When FrPtCl6 (space group R-3m) is calculated with r2SCAN-L, the formation energy from the elements is -0.91 eV atom⁻¹.

We ran AM05 on fluorite calcium difluoride ([110]–[001] shear strain: +1.12%) and found that its ΔE vs. the undeformed cell is 0.166 meV atom⁻¹ and its shear stress σ_s is 0.358 GPa.

We ran PBEsol on GaO (gallium(II) oxide) (space group No. 44) (uniaxially strained by -1% along [010]) and found that its ε_s is 8.3.

When GdTaO4 (gadolinium orthotantalate) (space group No. 13) ([010]–[100] shear strain: +1.5%) is calculated with PBEsol, the lowest optical-branch frequency at the BZ center (negative for an imaginary mode) is 105.6 cm-1.

We ran HSE06 on CdZn2SSe2 (space group No. 119) and found that its cell volume per atom is 23.8 A^3/atom.

When SiF4 (silicon(IV) fluoride) (space group No. 217) (at a pressure of 8 GPa) is calculated with PET-OMat-S+D3(BJ) (machine-learned potential), the cell volume per atom is 11.7 A^3/atom. Measurements on SiF4 (I-43m) at ambient pressure find a volume of 15.83 Å³/atom (diffraction).

When Li2RuCl6 (lithium ruthenium chloride) (space group No. 148) is calculated with rVV10, the electronic DOS in a window of about ±0.2 eV centered on the Fermi energy is 0.635 states/eV per atom, the spin polarisation near the Fermi level is -99.99 %, the isotropic shear modulus μ (Hill approximation) is 11.63 GPa, the VRH-averaged elastic modulus E is 29.67 GPa, the single-crystal elastic constant C11 is 51.74 GPa and the single-crystal elastic constant C12 is 16.37 GPa.

When Sr3CaS3O (space group No. 123) is calculated with r2SCAN, the computed band gap is 2.52 eV.

We ran r2SCAN on TlCoF6 (thallium cobalt fluoride) (space group No. 148) (remark: doubtful: the run may have ended in a false, metastable or unconverged electronic or spin state; without LO-TO splitting) and found that its highest phonon wavenumber at q = 0 (without LO–TO splitting) is 561 cm-1.

We ran EAM (force field) on intermetallic Pt3Cu5 (space group No. 166) and found that its isotropic shear modulus μ (Hill approximation) is 47.21 GPa, its VRH-averaged elastic modulus E is 129.7 GPa, its single-crystal elastic constant C11 is 260.9 GPa, its single-crystal elastic constant C12 is 143.7 GPa, its single-crystal elastic constant C13 is 114.9 GPa and its single-crystal elastic constant C33 is 266.0 GPa.

When ordered Mg0.5Cd0.5SiAs2 (space group No. 82) is calculated with HSE06, the computed lowest direct band-gap energy E_dir is 1.929 eV.

We ran r2SCAN on Cd5SSe3Te (space group R3m) (at 4 GPa) (remark: without LO-TO splitting) and found that its highest phonon wavenumber at q = 0 (without LO–TO splitting) is 298 cm-1.

We ran PBEsol+SOC on intermetallic Pd3Rh (space group No. 221) and found that its cell volume per atom is 14.2 A^3/atom.

We ran HSE06 on Mg2ScWS3O3 (space group No. 1) and found that its formation energy from the elements is -1.85 eV atom⁻¹.

We ran AFQMC on ordered K0.5Li0.5BO2 (space group No. 82) and found that its crystal binding energy relative to isolated atoms is 5.479 eV atom⁻¹.

We ran HSE06 on ordered Ba1.5Sr0.5ZnAsSb (space group No. 6) and found that its mean bond length at the Ba site for 2-fold coordination is 3.194 Å and its mean bond length at the Sr site for 2-fold coordination is 3.078 Å.